A neutral Ni vacancy (site 4 of 4) in Ni₇Sc₃P₄ (C2/m) (cell size N_atoms = 28) was studied in DFT-PBEsol, where its average DOS within approximately ±0.4 eV of the Fermi level equals 0.606 states/eV per atom.

The (001) surface plane of InIr₄Se₈ (F4̄3m) (thickness t = 5.3 Å) was studied in DFT (r2SCAN), where its γ_surf equals 0.5 J m-2.

Within DFT-PBEsol, the (110) surface plane of PtSr₂H₆ (Cmce) (thickness t = 5.1 Å) is found to have an EA of 2.0 eV.

Within r²SCAN+D3(BJ)-ATM, P substituting for N (4-fold site) in beta-sodium azide (1 in every 39 substituted) is found to have a substitution energy E_sub of 1.2 eV.

A neutral B interstitial defect in Ru₂EuP₂ (I4/mmm) (cell size N_atoms = 25) was studied in DFT-PBEsol, where its maximum host-atom displacement equals 0.995 Å.

Within HISS, NaCdSb (P4/nmm) is found to have a theoretical largest gap near EF of 0.942 eV and a theoretical occupied-unoccupied gap of 0.942 eV.

When AlGa2N3 (alloy, P63mc) is measured, the band gap is 4.09 eV (film, photoluminescence peak). In substituting for Ga (site 1 of 2) in AlGa₂N₃ (P31m) (1 in every 12 substituted) was studied in DFT (r2SCAN), where its theoretical largest gap near EF equals 2.817 eV and its theoretical occupied-unoccupied gap equals 2.817 eV.

Nb substituting for Mo (site 2 of 4) in Mo₃Ta₂ (P4/mmm) (Nb doping level: 8.33%) was studied in HISS, where its average DOS within approximately ±0.4 eV of the Fermi level equals 0.575 states/eV per atom.

Within hybrid DFT (HSE06), the (110) surface plane of FeMo₂Ta₃ (P4/mmm) (thickness t = 6.7 Å) is found to have a magnetization M of 0.4 μB per atom.

Sr substituting for Ba in RuLaBa₂O₆ (P1̄) (1 in every 6 substituted) was studied in DFT-PBEsol (remark: not the ground state), where its net spin magnetisation per cell equals 9 Bohr magnetons and its highest spin moment of any atom equals 1.670 Bohr magnetons.

Within r²SCAN+rVV10, neutral antisite I on the Tl sublattice in thallium(I) iodate (R3m) (relative to the pure elements, supercell of 45 atoms) is found to have an E_form of 3.3 eV.

Fe₃As (Pm3̄m) was studied in DFT-PBEsol, where its magnetization M equals 1.6 μB per atom.